Simulation summary

Q: What does r²SCAN give for Ca2Hf2O7Sr (I4/mmm, No. 139) (remark: without LO-TO splitting)?
A: The highest zone-center phonon is 761 cm-1.

Task: estimate the GGA-PBEsol result for InNa3O6Tl2 (C2/m, No. 12) (remark: without LO-TO splitting).
Answer: highest zone-center phonon 445 cm-1

Q: What does GGA-PBEsol give for SnGe7C2 (I-4m2) (+2% biaxial strain in the (100) plane, other dimensions held) (remark: without LO-TO splitting)?
A: The highest zone-center phonon is 474 cm-1.

Q: What does r²SCAN give for Pb7Sn3 (C2/m, No. 12) (biaxially strained by +2% in the (001) plane) (remark: without LO-TO splitting)?
A: The highest zone-center phonon is 75 cm-1.

As measured, unstrained Se (trigonal, P3121) has a highest zone-centre phonon of 237 cm⁻¹ (A1 Raman).
Task: estimate the HSE06+D3 result for trigonal elemental selenium (biaxially strained by -1.5% in the (10-10) plane) (remark: without LO-TO splitting).
Answer: highest zone-center phonon 267 cm-1

Task: estimate the GGA-PBEsol result for Al2N4ScY (P2/m, No. 10) (remark: without LO-TO splitting).
Answer: highest zone-center phonon 677 cm-1

Q: What does GGA-PBEsol give for Hg4MgSe5 (R3m, No. 160) (remark: without LO-TO splitting)?
A: The highest zone-center phonon is 279 cm-1.

Task: estimate the r²SCAN result for AcH6Rh (R-3m, No. 166) (remark: without LO-TO splitting).
Answer: highest zone-center phonon 1998 cm-1

In the lab, CaO (Fm-3m) shows a highest zone-centre phonon of 311 cm⁻¹.
Q: What does DFT-LDA give for calcia (CaO) (P63/mmc, No. 194) (remark: without LO-TO splitting)?
A: The highest zone-center phonon is 541 cm-1.

Q: What does r²SCAN give for Hg4MgSeTe4 (Imm2, No. 44) (under 1 GPa pressure) (remark: without LO-TO splitting)?
A: The highest zone-center phonon is 274 cm-1.

Q: What does r²SCAN give for Lu3O7Ta (C2221, No. 20) (keeping the La3TaO7 lattice) (remark: without LO-TO splitting)?
A: The highest zone-center phonon is 784 cm-1.

In experiments on unstrained PtO2 (α, P-3m1), the highest zone-centre phonon is 560 cm⁻¹ (Eg, highest of Raman-active modes only, Raman scattering).
Task: estimate the DFT-LDA result for platinic oxide (PtO2) (P-3m1, No. 164) (keeping the NiO2 lattice) (remark: doubtful: it relaxed to a cell whose proportions differ from the given one's by over 8%; without LO-TO splitting).
Answer: highest zone-center phonon 634 cm-1

Task: estimate the HSE result for B2FeInO6 (R-3, No. 148) (uniaxial [11-20] strain of +2%) (remark: not the ground state; without LO-TO splitting).
Answer: highest zone-center phonon 1249 cm-1

In the lab, LaNbO4 (monoclinic fergusonite, C2/c) shows a highest zone-centre phonon of 803.4 cm⁻¹ (powder, 300 K, Raman spectroscopy).
Task: estimate the PET-OMat-S (machine-learned potential) result for lanthanum orthoniobate (LaNbO4) (I41/amd, No. 141) (remark: without LO-TO splitting).
Answer: highest zone-center phonon 844 cm-1

Task: estimate the HSE result for OV2 (P-3m1, No. 164) (remark: without LO-TO splitting).
Answer: highest zone-center phonon 504 cm-1

Task: estimate the GGA-PBEsol result for SrCuZn2Sn (Imm2) (remark: without LO-TO splitting).
Answer: highest zone-center phonon 200 cm-1

Q: What does HSE give for YAgZnAl2 (I4mm) (on the lattice of YCuZnAl2) (remark: without LO-TO splitting)?
A: The highest zone-center phonon is 329 cm-1.

Q: What does HSE give for Al2As2Cs2S (C2/m, No. 12) (under 4 GPa pressure) (remark: without LO-TO splitting)?
A: The highest zone-center phonon is 459 cm-1.

Task: estimate the PET-OMAD-S (machine-learned potential) result for Zr3Co (Cmcm) (+0.75% shear strain between [010] and [001]) (remark: without LO-TO splitting).
Answer: highest zone-center phonon 212 cm-1

In experiments on N2 (Pa-3), the highest zone-centre phonon is 2328 cm⁻¹ (Raman).
Q: What does rev-vdW-DF2 give for N (P63/mmc) (remark: without LO-TO splitting)?
A: The highest zone-center phonon is 2341 cm-1.

Task: estimate the PET-MAD-S 1.6 (machine-learned potential) result for CGe3HfSi2Sn (Cm, No. 8) (remark: without LO-TO splitting).
Answer: highest zone-center phonon 717 cm-1

Q: What does r2SCAN+D3(BJ) give for Br2Cl4PdSe2 (P-1, No. 2) (remark: without LO-TO splitting)?
A: The highest zone-center phonon is 389 cm-1.

Q: What does EAM (force field) give for wolfram (W) (Pm-3n, No. 223) (uniaxial [110] strain of +0.5%) (remark: without LO-TO splitting)?
A: The highest zone-center phonon is 193 cm-1.

Task: estimate the r²SCAN result for BaMgSr2Te4 (Cmmm, No. 65) (remark: without LO-TO splitting).
Answer: highest zone-center phonon 177 cm-1